Formula & Space group & Functional & Result & measured \\
\hline
trigonal F$_{4}$NaY & P3, #143 & r²SCAN+rVV10 & enthalpy of formation -4.06 eV per atom & F4NaY (alloy, P-6): formation enthalpy -2311 kJ/mol (298 K, oxide melt solution calorimetry) \\
orthorhombic As$_{3}$PSi$_{2}$Zn$_{2}$ & Fmm2, #42 & r²SCAN+D4 & enthalpy of formation -0.26 eV per atom & - \\
hexagonal O$_{3}$W & P6mm, #183 & r²SCAN, of the electrons alone, at long wavelengths & refractive index 2.240; birefringence Δn 0.356 & O3W (P21/c): refractive index 2.5 (single crystal, 298 K, mean of principal indices, modified Chaulnes method), size of the birefringence 0.42 (single crystal, 298 K, maximum birefringence, modified Chaulnes method) \\
monoclinic F$_{5}$HfNa & C2/c, #15 & r²SCAN, of the electrons alone, at long wavelengths & refractive index 1.387; birefringence Δn 0.003 & - \\
rhombohedral CN$_{2}$Sn & R$\bar{3}$m, #166 & HSE06, on the structure from r²SCAN & HSE06 electronic dielectric constant 7.03 & - \\
Li2SO4 & P63/m & r²SCAN+rVV10 & wavenumber of the lowest optical phonon at the Γ point 83 cm-1; highest phonon frequency at Γ with the non-analytical term correction 1218 cm-1 & - \\
Na2Te & Fm-3m & hybrid DFT (HSE06) & computed energy gap 2.93 eV & - \\
monoclinic C$_{2}$MgO$_{5}$Ta & C2/m, #12 & DFT (r2SCAN) & electronic contribution to the dielectric constant 3.50 & - \\